DFT results

Crystal; Space group; Case; Functional; Remark; Result; experiment
ordered Sn0.125Si0.875C; R3m, rhombohedral; Ga atom occupying a Si lattice site (site 5 of 7), doped with 4.76% gallium; GGA-PBE; -; "calculated maximum gap around the Fermi energy 0.427 eV; calculated E_LUMO − E_HOMO 0.000 eV"; -
ordered Sc0.5In0.5N; Amm2, orthorhombic; neutral Sc antisite on the In site (site 2 of 3), 24-site supercell; GGA-PBE; -; "calculated maximum gap around the Fermi energy 0.895 eV; calculated E_LUMO − E_HOMO 0.895 eV"; -
ZnMn2O4; I41/amd; neutral Mn-on-Zn antisite, 28-atom cell; r2SCAN0; not the ground state; "calculated maximum gap around the Fermi energy 3.486 eV; calculated E_LUMO − E_HOMO 3.486 eV; net spin magnetisation per cell 37 μ_B; maximum site-projected spin moment 4.535 μ_B"; ZnMn2O4 (spinel, I41/amd): band gap 1.7 eV (p-type)
24R-SiC; -; As atom occupying a C lattice site (site 3 of 8), doped with 4.17% arsenic; RPBE; -; "calculated maximum gap around the Fermi energy 1.364 eV; calculated E_LUMO − E_HOMO 0.000 eV"; undoped SiC (24-layer polytype, R3m): band gap 2.73 eV (optical)
AlBN2; P3m1, trigonal; -; HSE06 hybrid DFT; -; "calculated maximum gap around the Fermi energy 5.497 eV; calculated E_LUMO − E_HOMO 5.497 eV"; -
SnSi4C5; I-4; neutral Si vacancy, 30-atom cell; HSE06+D3(BJ); doubtful; calculated maximum gap around the Fermi energy 1.152 eV; -
MgZn4O5; R3m; neutral O vacancy (site 3 of 5), 30-atom cell; HSE06@PBE; -; "calculated maximum gap around the Fermi energy 1.833 eV; calculated E_LUMO − E_HOMO 1.833 eV"; Zn0.8Mg0.2O (alloy, wurtzite, P63mc): optical gap 3.75 eV (film, 300 K, nominal composition, Mg fraction 0.1725 by EDX, Tauc plot of absorption)
Cd6S3Se2Te; Cm, monoclinic; neutral Cd-site vacancy (site 5 of 6), 36-site supercell; DFT-LDA; -; "calculated maximum gap around the Fermi energy 0.666 eV; calculated E_LUMO − E_HOMO 0.000 eV"; -
In2GaN3; Cm, monoclinic; -; WC; -; "calculated maximum gap around the Fermi energy 0.234 eV; calculated E_LUMO − E_HOMO 0.234 eV"; -
ordered Ge0.4Si0.6; C2/m, monoclinic; -; DFT-LDA; -; "calculated maximum gap around the Fermi energy 0.473 eV; calculated E_LUMO − E_HOMO 0.473 eV"; -
2H-WSe2; P63/mmc; -; GGA-PBE; -; "calculated maximum gap around the Fermi energy 0.863 eV; calculated E_LUMO − E_HOMO 0.863 eV"; band gap 1.2 eV (2H)
ordered TiSnS3.5Se0.5; P3m1, trigonal; -; HSEsol; -; "calculated maximum gap around the Fermi energy 0.376 eV; calculated E_LUMO − E_HOMO 0.376 eV"; -
MgScGaO4; Imma; neutral O vacancy (next to 2 Ga, 1 Mg and 1 Sc), 28-atom cell; HSEsol; -; "calculated maximum gap around the Fermi energy 3.342 eV; calculated E_LUMO − E_HOMO 3.342 eV"; -
MoSSe; P-6m2, hexagonal; P atom occupying a Se lattice site (site 1 of 2), 1 of 12 replaced; PBE+D3(BJ); -; "calculated maximum gap around the Fermi energy 0.240 eV; calculated E_LUMO − E_HOMO 0.000 eV"; MoSSe (Janus 1H monolayer, P3m1): optical gap 1.75 eV (monolayer, 77 K, photoluminescence)
anatase-type ZrO2; I41/amd; neutral Zr vacancy, 30-atom cell; HSE06@PBE; -; "calculated maximum gap around the Fermi energy 3.371 eV; calculated E_LUMO − E_HOMO 2.108 eV; net spin magnetisation per cell 4 μ_B; maximum site-projected spin moment 0.386 μ_B"; undoped ZrO2 (phase not stated): band gap 5.8 eV (indirect)
B6P5As; Cm, monoclinic; Si atom occupying a P lattice site (site 5 of 5), doped with 10% silicon; WC; -; "calculated maximum gap around the Fermi energy 0.892 eV; calculated E_LUMO − E_HOMO 0.000 eV"; -